crystal  symmetry  system  method  remark  result  lab value
PtNi4  R-3m, #166  under biaxial strain of +2% in the (0001) plane  PBE  -  atomic volume 12.5 Å^3/atom  -
zinc blende germanium carbide  -  -  r2SCAN+SOC  -  atomic volume 11.9 Å^3/atom  -
Zn2GeSiN4  P2_1, #4  under +4.5% shear between [001] and [010]  PBEsol  -  theoretical E_g 2.61 eV  -
Pb2HfTiO6  I4mm, #107  under biaxial strain of +2% in the (100) plane  GLLB-SC  -  theoretical E_g 3.92 eV  -
ordered Rb0.5Li0.5S  P3m1, #156  -  PBE  -  volumetric mass density 2.357 g/cm^3; average nearest-neighbor distance 2.618 Å; a-axis lattice constant 4.668 Å; lattice constant c 23.38 Å; mean bond length between the Rb site and its 6 nearest neighbours 3.261 Å  -
LiPtGa2  Fm-3m, #225  -  SevenNet-0 (machine-learned potential)  -  second-order elastic constant C11 95.51 GPa; second-order elastic constant C12 100.1 GPa; second-order elastic constant C44 40.48 GPa  -
Ti2NbVN4  C2/m, #12  -  r2SCAN  -  minimum distance from Nb to its nearest neighbors 2.144 Å; longest Nb bond length in the first coordination shell 2.168 Å  -
La3Ti2N3O4  Immm, #71  -  RPBE  -  enthalpy of formation -2.48 eV per atom  -
cubic GeTe  Fm-3m  -  LAK  -  enthalpy of formation 0.11 eV per atom  GeTe (R3m): formation enthalpy = -33.5 kJ/mol, or -0.174 eV/atom
CuGaSSe  Cc  -  PBEsol  -  enthalpy of formation -0.53 eV per atom  -
gallium oxide  R-3c, #167  at the lattice parameters of Al2O3  PET-MAD-S 1.6 (machine-learned potential)  -  isotropic shear modulus μ (Hill approximation) 136.9 GPa; isotropic Young's modulus in the Voigt–Reuss–Hill (VRH) scheme 368.3 GPa; second-order elastic constant C11 619.6 GPa; second-order elastic constant C12 343.4 GPa; second-order elastic constant C13 281.8 GPa; second-order elastic constant C33 537.2 GPa  Ga2O3 (R-3c): Young's modulus = 283.4 GPa (film, (0001) face, nanoindentation); unstrained Ga2O3 (β, C2/m): shear modulus = 88 GPa (Voigt average from measured single-crystal stiffnesses)
Se  P21/c  -0.5% biaxial strain in the (001) plane  rev-vdW-DF2  -  theoretical E_g 0.96 eV  unstrained Se (β, P21/c): band gap = 1.74 eV
BiSeCl  Pnma  -  LDA  doubtful  lattice constant c 10.95 Å  -
NiCu2  I4/mmm, #139  under biaxial strain of +0.8% in the (001) plane  PET-MAD-S 1.6 (machine-learned potential)  without LO-TO splitting  highest Γ-point phonon frequency 251 1/cm  -
4H-zinc sulfide  -  under biaxial strain of +0.75% in the (0001) plane  PBEsol  without LO-TO splitting  highest Γ-point phonon frequency 335 1/cm  unstrained ZnS (F-43m): highest zone-centre phonon = 277.5 cm⁻¹ (16 K, Raman scattering)
hexagonal gallium phosphide  -  -  PBE  -  softest optical mode frequency at q = 0 (negative if unstable) 77.28 1/cm  -
Cu2PbO2  C2/c, #15  -2.25% (010) biaxial strain, out-of-plane dimension fixed  r2SCAN  doubtful  hole effective mass (harmonic mean over directions) 1.348 mₑ  -
CoNiCu  P3m1  -2% uniaxial strain along [1-100]  PBE  -  DOS within ~0.2 eV of E_F 1.114 states/eV per atom; Fermi-surface average of v_F 2.927 10⁵ m/s; spin polarization ratio near the Fermi energy -68.92 %; highest spin magnetic moment among all atomic sites 1.647 μB; strain energy per atom 2.945 meV per atom; uniaxial stress (+ tensile, − compressive) -4.327 GPa  -
AuCuPd  P2/m, #10  -  PBE  -  density of states at the Fermi level 0.323 states/eV per atom  -
calcium diazenide  I4/mmm, #139  -  PBEsol  -  atomic volume 12.4 Å^3/atom  -
CsBiRe2O8  P-3m1, #164  under biaxial strain of -1.5% in the (0001) plane  PET-OMAD-S (machine-learned potential)  -  atomic volume 22.1 Å^3/atom  -
InAl5As6  P31m  -  PBEsol+D3  -  enthalpy of formation -0.41 eV per atom  -
BaPbHf2O6  I4mm, #107  -  PBE  -  atomic volume 14.6 Å^3/atom  -
CuZnPb2O6  R3  -  SevenNet-0 (machine-learned potential)  -  enthalpy of formation -0.88 eV per atom  -